Computed values

Compound, Symmetry, Case, Functional, Remark, Result, experiment
Cu3TaTe4, P-43m, (111) surface, r²SCAN, may be polar, surface energy 0.60 J/m2, -
(100) Ba2Ru3O10 surface, C2/m, -, r²SCAN, -, surface energy 0.62 J/m2, -
Pb7BeTi12O32, Cm, -, HSE06+D3, -, volume 13.2 Å³/atom, -
Ni2ZnB, C2/m, -, r²SCAN, -, energy of formation -0.28 eV/atom, -
ScZn2, P6/mmm, -, r²SCAN, -, shear modulus 60 GPa; Young's modulus 146 GPa, -
half-Heusler TiPtSn, F-43m, -, r²SCAN, -, volume 19.8 Å³/atom, volume = 19.48 Å³/atom (diffraction)
Ba3In4O9, R32, -, r²SCAN, -, density 6.83 g/cm³; energy above competing phases 18 meV/atom; cohesive energy 4.82 eV/atom, -
(110) chalcopyrite ZnSiP2 surface, -, atoms: as cut, "HSE06, as a correction to r2SCAN+rVV10", -, ionisation energy by HSE06 5.68 eV; electron affinity by HSE06 3.71 eV, -
Zr2AlN, P63/mmc, -, GGA-PBEsol, -, bulk modulus 151 GPa, -
ScTi2N3, Immm, isolated Ga solute atom, r²SCAN, -, heat of solution of Ga 1.31 eV; heat of solution of Ga at saturation 1.58 eV; change of volume by one atom of Ga 0.8 Å³, -
ZnGa2SiP4, I-42m, -, HSE, -, computed band gap 2.16 eV, -
Co4Zn, I4/m, -, r²SCAN, -, net moment 1.39 μB/atom, -